Computed values

crystal & space group & system & functional & remark & E$_{vac}$ − E$_F$ [eV] & observed \\
\hline
MnP-type nickel monosilicide & - & (001) slab, film thickness 8.4 Å & PBE & - & 4.45 & NiSi (Pnma): work function 4.82 eV \\
Li$_3$Al$_2$ & R$\bar{3}$m & (10$\bar{1}$1) slab, film thickness 11.1 Å & rev-vdW-DF2 & - & 3.42 & - \\
indium monotelluride & I4/mcm & (101) slab, film thickness 10.8 Å & PBEsol & - & 4.27 & - \\
Ti$_2$AgCu & P4mm & (110) slab, film thickness 6.7 Å & PBEsol & - & 4.33 & - \\
palladium & Fm$\bar{3}$m & (111) slab, film thickness 8.9 Å & PBE & - & 5.19 & work function 5.67 eV ((111) face, from a review of measurements) \\
NiAs-type MoN & P63/mmc & (10-10) surface, 7.5 Å film & LDA & - & 4.42 & MoN (phase not stated): work function 5.33 eV (capacitor top electrode material) \\
BeSnAs$_2$ & R3m & (11$\bar{2}$0) slab, film thickness 5.9 Å & LDA & - & 5.43 & - \\
FeB-type hafnium monosilicide & - & (100) slab, film thickness 3.4 Å & PBEsol & - & 3.24 & - \\
graphite (C) & P63/mmc & sheet, 5 layers & LDA & doubtful & 4.67 & C (graphene, P63/mmc): work function 4.39 eV (monolayer, threshold X-PEEM) \\
PdNiSi & P$\bar{6}$2m & (10$\bar{1}$0) slab, film thickness 10.7 Å & r2SCAN & - & 4.75 & - \\
Nb2C & Pnma & (100) surface, 10.9 Å film & PBEsol & - & 3.37 & - \\
ZrMo$_2$N$_3$ & Cmc2$_1$ & (010) slab, film thickness 7.5 Å & PBEsol & - & 4.14 & - \\
Hf$_3$AlN & Cmcm & (110) slab, film thickness 9.5 Å & RPBE & - & 2.77 & - \\
ScMnAu$_4$ & C2/m & (010) slab, film thickness 5.4 Å & LDA & - & 4.37 & - \\
iron diboride & Pnma & (100) slab, film thickness 11.9 Å & LAK & - & 5.06 & - \\
ZrPtSi$_2$ & Pmc2$_1$ & (010) slab, film thickness 6.9 Å & r2SCAN & - & 2.99 & - \\
cubic zirconium mononitride & - & (110) slab, film thickness 4.8 Å & PBE & - & 3.11 & ZrN (Fm-3m): work function 3.9 eV \\
IrO2 & - & (100) film, about 11 Å thick, with S for the outermost O & PBEsol & - & 5.40 & - \\
CdO & Fm-3m & (001) surface, 4.7 Å film & PBEsol & - & 4.97 & - \\
NaCl-type yttrium monosulfide & - & (001) slab, film thickness 10.9 Å & PBEsol & - & 2.49 & - \\
HfMoC & P3m1 & (11-20) surface, 4.7 Å film & PBE & - & 3.41 & - \\
VMoN$_2$ & P6$_3$/mmc & (10$\bar{1}$0) slab, film thickness 7.3 Å & r2SCAN & - & 4.60 & - \\
Ta$_5$Nb & P2/m & (100) slab, film thickness 5.7 Å & PBE & - & 3.75 & - \\
bismuth & - & slab cut parallel to the (0001) plane, ca. 8 Å thick, outermost bismuth exchanged for tin & PBEsol & - & 4.32 & - \\
B20 MnSi & P213 & (001) surface, 8.9 Å film & BLYP & - & 3.72 & - \\
Au & Fm-3m & (111) surface, 21.6 Å film & LDA & - & 5.61 & work function 5.26 eV (fcc, single crystal, (111) face) \\
NiAg$_2$Cu$_3$ & C2/m & (100) slab, film thickness 15.9 Å & r2SCAN & - & 4.31 & - \\
platinum monogermanide & - & slab cut parallel to the (010) plane, thickness t ≈ 7 Å & PBE & - & 4.75 & - \\
Be$_2$Co$_4$GaGe & R$\bar{3}$m & (11$\bar{2}$0) slab, film thickness 9.6 Å & PBEsol & - & 5.00 & - \\
TiNbGa$_2$ & Pmmm & (110) slab, film thickness 9.1 Å & PW91 & - & 4.69 & - \\
ZrSnS$_2$Se$_2$ & Pm & two-dimensional (2D) nanosheet, thickness of 3 layers & PBE+D3(BJ) & doubtful & 6.01 & - \\
corundum-type titanium sesquioxide & - & (0001) slab, film thickness 9.3 Å & PBE & - & 3.21 & Ti2O3 (R-3c): work function 3.9 eV (single crystal, (10-12) face, UHV cleaved) \\